{"formula": "monoclinic AuInSn3", "sg": "Cc, no. 9", "xc": "PET-OMat-S (machine-learned potential)", "arithmetic mean of the Voigt and Reuss shear moduli [GPa]": 11.23, "Young's modulus (Voigt–Reuss–Hill average) [GPa]": 31.33, "Hill-averaged Poisson ratio": 0.395, "speed of sound (longitudinal, polycrystalline) [km/s]": 2.760, "S-wave velocity of the polycrystalline material [km/s]": 1.151, "Debye characteristic temperature from elastic data [K]": 130.6}
{"formula": "trigonal In2GaN3", "sg": "P3m1, no. 156", "xc": "DFT-r2SCAN", "calculated bandgap energy [eV]": 0.36}
{"formula": "orthorhombic ordered GeSe0.5Te0.5", "sg": "Pmn21, no. 31", "xc": "rev-vdW-DF2", "formation enthalpy [eV per atom]": -0.14}
{"formula": "GaAl2H9", "sg": "P-3m1", "xc": "PET-MAD-S 1.6 (machine-learned potential)", "elastic stiffness c44 [GPa]": 56.89}
{"formula": "rhombohedral BaTiO3", "case": "[0001] axis strained uniaxially by -2%", "xc": "DFT-PBE", "unit-cell parameter a [Å]": 5.760, "c-axis lattice parameter [Å]": 6.955, "density ρ [g/cc]": 5.814, "⟨dNN⟩ [Å]": 2.062, "shortest center-to-vertex distance in the Ba coordination polyhedron [Å]": 2.783, "largest Ba–ligand distance in the first coordination shell [Å]": 2.926, "measured": "unstrained BaTiO3 (R3m): a = 5.655, c = 6.953 Å (diffraction); unstrained BaTiO3 (tetragonal, P4mm): density 6.01 g/cm³ (single crystal)"}
{"formula": "monoclinic Ti3NbB4", "sg": "Pm, no. 6", "case": "biaxially strained by -3.6% in the (010) plane", "xc": "DFT-PBE", "mean atomic volume [Å3/atom]": 10.3}
{"formula": "monoclinic ZrSi3O8", "sg": "C2/m, no. 12", "xc": "revTPSS", "formation enthalpy [eV per atom]": -2.77}
{"formula": "tetragonal P2O2S", "sg": "I4/mmm, no. 139", "xc": "MACE-MPA-0 (machine-learned potential)", "minimum optical phonon frequency ω_min at the Γ point (imaginary modes negative) [cm⁻¹]": -408.1}
{"formula": "rhombohedral PbZnSiS4", "sg": "R3m, no. 160", "case": "3 GPa", "xc": "optB88-vdW", "mean atomic volume [Å3/atom]": 21.7}
{"formula": "AlB2As3", "sg": "P-3m1", "xc": "r2SCAN+rVV10", "average DOS within approximately ±0.4 eV of the Fermi level [states/eV per atom]": 0.316}
{"formula": "In2GaAsSb2", "sg": "P3m1", "xc": "DFT-r2SCAN", "minimum optical phonon frequency ω_min at the Γ point (imaginary modes negative) [cm⁻¹]": 36.36}
{"formula": "Sc3BSn", "sg": "Pm-3m", "xc": "DFT-PBE", "density ρ [g/cc]": 4.349, "⟨dNN⟩ [Å]": 2.521, "unit-cell parameter a [Å]": 4.656, "⟨dNN⟩ (Sn site, 12-fold coordination) [Å]": 3.292, "measured": "a = 4.571 Å (antiperovskite)"}
{"formula": "hexagonal BN", "sg": "P-6m2, no. 187", "case": "1.5 GPa", "xc": "rev-vdW-DF2", "volumetric change [%]": -3.602}
{"formula": "triclinic ordered HfSnSe0.5S3.5", "sg": "P1, no. 1", "xc": "DFT-PBE", "remark": "doubtful: the gap is so narrow that the bands may be inverted", "direction-averaged hole mass mh (harmonic mean) [m_e]": 0.469}
{"formula": "orthorhombic Cs2CoSe2", "sg": "Ibam, no. 72", "xc": "DFT-PBEsol", "remark": "not the ground state", "mean atomic volume [Å3/atom]": 33.3}
{"formula": "monoclinic ordered Zr0.25Ti0.75N", "sg": "C2/m, no. 12", "case": "biaxially strained by +1% in the (010) plane", "xc": "DFT-PBE", "average DOS within approximately ±0.2 eV of the Fermi level [states/eV per atom]": 0.430, "energy relative to the unstrained structure [meV per atom]": 3.084, "⟨σ∥⟩ (tension positive) [GPa]": 4.944}